Calculations on ZrTa5C6 (P-3m1) with DFT-r2SCAN yield a volume of 11.4 Å³/atom. Calculations on NbWCo6 (P-6m2) with DFT-PBEsol yield a volume of 11.3 Å³/atom. Measurements on unstrained InGaS3 (P61) find a band gap of 2.73 eV (imaging spectroscopic ellipsometry). Calculations on InGaS3 (R3c) (+3% biaxial strain in the (0001) plane, other dimensions held) with PBE0 yield a calculated smallest direct gap of 1.728 eV. Calculations on MoReSe4 (P-6m2) with PBE+D3(BJ) yield a lattice constant a of 3.254 Å, a lattice constant c of 12.63 Å, a density of 8.573 g/cm³ and a mean distance to the nearest neighbour of 2.525 Å. Calculations on CoSb6Te2 (P-62m) (at 4 GPa) with DFT (LDA) yield a lattice constant a of 8.097 Å, a lattice constant c of 3.737 Å, a density of 8.177 g/cm³, a mean distance to the nearest neighbour of 2.836 Å, a shortest distance from Te to its first shell of neighbours of 3.201 Å and a longest distance from Te to its first shell of neighbours of 3.221 Å. Calculations on cesium manganese triiodide (CsMnI3) (P63/mmc) (biaxially strained by +3% in the (0001) plane, cell otherwise fixed) with DFT-HSE06 (remark: doubtful: the step to a band edge, which was taken from another method's bands, may not hold here) yield a calculated band gap of 3.97 eV. With PET-MAD-S 1.6 (machine-learned potential), we obtain for Hf3Zr2N5 (R-3m) (ε_biax = +2% in the (0001) plane) a volume of 12.1 Å³/atom. With DFT-PBEsol, we obtain for 2H-gallium(III) antimonide (uniaxial strain ∥ [0001]: -1.5%) an energy relative to the unstrained cell of 2.251 meV/atom and a uniaxial stress, positive in tension of -1.519 GPa. Calculations on lithium bromide (LiBr) (Fm-3m) (using the LiCl cell parameters) with DFT (LDA) yield an electron effective mass of 0.30 m_e. Calculations on Zr3Sn3N8 (R-3m) with GLLB-SC (remark: doubtful) yield a hole mass (harmonic mean over directions) of 0.730 m_e. Calculations on VTi2GeSi5 (I4mm) with PW91 yield a volume of 14.2 Å³/atom. As measured, Co2MnSn0.5Sb0.5 (alloy, Fm-3m) has a saturation moment per atom of 1.315 μB (5 K, SQUID). Calculations on Mn2Co4SnSb (R-3m) with rVV10 yield a magnetic moment of 1.38 μB/atom. With DFT-PBEsol, we obtain for CaCdAsI (Pmm2) (uniaxial strain ∥ [001]: +1%) an energy relative to the unstrained cell of 0.096 meV/atom and a uniaxial stress, positive in tension of 0.107 GPa. With PET-OMAD-S (machine-learned potential), we obtain for SnPb5Ge6 (P-4m2) a lowest optical phonon at the zone centre (negative if imaginary) of 10.85 cm⁻¹. With DFT-PBEsol, we obtain for orthorhombic tridymite (silicon(IV) oxide) (C2221) (biaxially strained by +2% in the (001) plane, cell otherwise fixed) a mean distance to the nearest neighbour of 1.615 Å, a shortest distance from O to its first shell of neighbours of 1.610 Å and a longest distance from O to its first shell of neighbours of 1.621 Å. In the lab, ZnTe (zincblende, F-43m) shows a bulk modulus of 52.8 GPa (low-temperature limit). Calculations on zinc telluride (ZnTe) (P6222) with DFT (LDA) yield a bulk modulus of 71 GPa. Calculations on Rb2Li3MnO4 (Ibam) with DFT-r2SCAN yield a largest spin moment on one atom of 3.530 μB. With DFT-PBE, we obtain for a 2D slab of boron nitride (BN) (+1.2% uniaxial strain along the shortest lattice vector) an ionization potential of 5.84 eV. With DFT-PBE, we obtain for Fe4Co8GaSi3 (R-3m) a formation energy of -0.33 eV/atom. Calculations on W2GeSi3 (Amm2) (uniaxial strain ∥ [100]: +2%) with DFT-PBE yield a calculated band gap of 0.00 eV. Calculations on anhydrous calcium sulfate (CaSO4) (F-43m) (+2% axial strain along [111] at fixed cross-section) with PBEsol+D3(BJ) yield a calculated band gap of 5.40 eV. With DFT-PBEsol, we obtain for Pb4Zn4S3Te5 (P3m1) a formation energy of -0.30 eV/atom. Experimentally, HfSiO4 (I41/amd) has a volume of 10.73 Å³/atom (diffraction). Calculations on hafnium(IV) silicate (HfSiO4) (Cmmm) with DFT-PBE yield a volume of 10.3 Å³/atom. With DFT-PBEsol, we obtain for GeSi3O8 (P312) (ordering with P312 symmetry, 50% of pairs unlike) an energy relative to the P3 order of 0.077 meV/atom. With PET-OMat-S (machine-learned potential), we obtain for IrPtSi2 (Pmc21) a shear modulus (Hill average) of 84.21 GPa, a Young's modulus (Hill average) of 221.0 GPa, a Poisson's ratio (Hill average) of 0.312, a longitudinal speed of sound in a polycrystal of 4.995 km/s, a transverse speed of sound in a polycrystal of 2.611 km/s and an elastic Debye temperature of 353.4 K. With DFT-PBEsol, we obtain for BiSbSe3 (Pnma) a calculated smallest direct gap of 0.839 eV. Calculations on HfZrN2 (C2/m) with MACE-MPA-0 (machine-learned potential) (remark: without LO-TO splitting) yield a highest zone-center phonon of 477 cm-1. Calculations on HfSSe (P3m1) with PBE+D3(BJ) (remark: without LO-TO splitting) yield a highest zone-center phonon of 304 cm-1. With RPBE, we obtain for LuGaYN3 (Imm2) a formation energy of -0.88 eV/atom. With DFT-PBE, we obtain for Al7N2P3As2 (Imm2) a formation energy of -0.60 eV/atom. With DFT-PBEsol, we obtain for TlAlSb2 (P-4m2) (on the lattice of InAlSb2) a calculated band gap of 0.00 eV. With MACE-MPA-0 (machine-learned potential), we obtain for RhCo (P-6m2) an elastic constant C44 of 97.74 GPa.